Computed values

DFT-PBEsol run on HfWO4 (Pmmm) finished: computed bandgap = 0.0 eV
HSE06@PBE run on InGaAlSb3 (Imm2) finished: computed bandgap = 0.9 eV
r2SCAN+rVV10 run on α-cristobalite silica finished: computed bandgap = 6.3 eV; vs observed: SiO2 (phase not stated): band gap 9.0 eV (300 K)
DFT-PBE run on GeBiSbTe4 (R3m), sheet, 1 layer finished: computed bandgap = 0.4 eV; vs observed: bulk GeBiSbTe4 (trigonal, R-3m): band gap 0.2 eV
DFT-PBEsol run on ScAlTaNbO8 (Cm) finished: computed bandgap = 3.4 eV
HSE06@PBE run on HfZrO3Te (Pmm2) finished: computed bandgap = 1.1 eV
PBE+D3(BJ) run on Li3Bi (P63/mmc), (0001) surface, 4.3 Å film finished: computed bandgap = 1.1 eV; vs observed: bulk Li3Bi (Fm-3m): band gap 0.7 eV (thermal gap)
DFT (LDA) run on Tl2BiAsCl8 (Immm) finished: computed bandgap = 1.1 eV
HSE06@PBE run on SnGeS2 (P21/m), sheet, 2 layers finished: computed bandgap = 1.2 eV
DFT-PBEsol run on marcasite iron ditelluride(001) slab, thickness t = 3.9 Å (remark: doubtful) finished: computed bandgap = 0.0 eV; vs observed: bulk FeTe2 (Pnnm): band gap 0.35 eV (electrical transport)
DFT-HSE06 run on rutile hafnium oxide(110) slab, thickness t = 13.8 Å finished: computed bandgap = 5.4 eV; vs observed: bulk HfO2 (amorphous): band gap 5.7 eV (electron energy loss spectroscopy)
GW (G0W0 from PBE) run on InGa3O6 (R3) finished: computed bandgap = 3.7 eV; vs observed: (In0.25Ga0.75)2O3 (alloy): band gap 4.55 eV (PLD film)
DFT-PBEsol run on ScInN2 (I4_1/amd) finished: computed bandgap = 1.6 eV
HSE06@PBE run on Zn3SSeTe (Cm), (010) surface, 8.2 Å film finished: computed bandgap = 2.9 eV
DFT (LDA) run on PbAlGaO4 (Cc) finished: computed bandgap = 3.7 eV
DFT-PBEsol run on AlBN2(11-20) slab (P3m1), thickness t = 5.7 Å finished: computed bandgap = 2.3 eV